With PBEsol, we obtain for Ta3NbO10 (Pm) a volume per atom of 13.8 Å³ per atom.

With PET-MAD-S 1.6+D3(BJ) (machine-learned potential), we obtain for BiSbSe2Te (R3m) a volume per atom of 29.7 Å³ per atom.

With PBE, we obtain for ordered HgS0.5Se0.5 (P-4m2) (-0.5% axial strain in the [001] direction) a volume per atom of 29.4 Å³ per atom.

Experimentally, PtMn (P4/mmm) has a volume of 14.66 Å³/atom (diffraction). Calculations on B2 PtMn (Pm-3m) with r2SCAN (remark: not the ground state) yield a volume per atom of 15.1 Å³ per atom.

Measurements on unstrained WSe2 (P63/mmc) find a volume of 20.15 Å³/atom (diffraction). Calculations on 2H-tungsten diselenide (+2% biaxial strain parallel to (0001)) with PBE+D3(BJ) yield a volume per atom of 20.5 Å³ per atom.

Calculations on WNbO4 (Cmmm) (-1% uniaxial strain along [010]) with LDA yield a volume per atom of 11.1 Å³ per atom.

With EAM (force field), we obtain for Mo12Pt2AgAl (P2/m) a volume per atom of 16.3 Å³ per atom.

With r2SCAN, we obtain for stannite Cu2CdGeSe4 (I-42m) (-1.5% biaxial strain in the (110) plane) a volume per atom of 22.7 Å³ per atom.

Calculations on LaSc2N3 (P-3m1) with PBE yield a volume per atom of 13.7 Å³ per atom.

Calculations on WSnS4 (Cmmm) (at a pressure of 3 GPa) with PBE yield a volume per atom of 21.2 Å³ per atom.

Experiment gives CsNiI3 (P63/mmc) a volume of 36.41 Å³/atom (100 K, diffraction). With PBE, we obtain for CsNiI3 (P6_3/mmc) a volume per atom of 39.6 Å³ per atom.

With LDA, we obtain for SbNbTe4 (Cmmm) a volume per atom of 31.7 Å³ per atom.

With SevenNet-0+D3(BJ) (machine-learned potential), we obtain for ordered Rb0.4K0.6Cl (C2/m) (+1% biaxial strain parallel to (001)) a volume per atom of 28.5 Å³ per atom.

Calculations on InGa3Al2N6 (Cm) with MACE-MPA-0 (machine-learned potential) yield a volume per atom of 12.0 Å³ per atom.

As measured, unstrained Ca3SnO (Pm-3m) has a volume of 22.59 Å³/atom (diffraction). Calculations on antiperovskite Ca3SnO (Pm-3m) (+1.5% biaxial strain in the (001) plane) with PBEsol yield a volume per atom of 22.3 Å³ per atom.

With r2SCAN+D4, we obtain for In2Ga2Sb3P (R3m) (+3% uniaxial strain along [11-20]) a volume per atom of 29.7 Å³ per atom.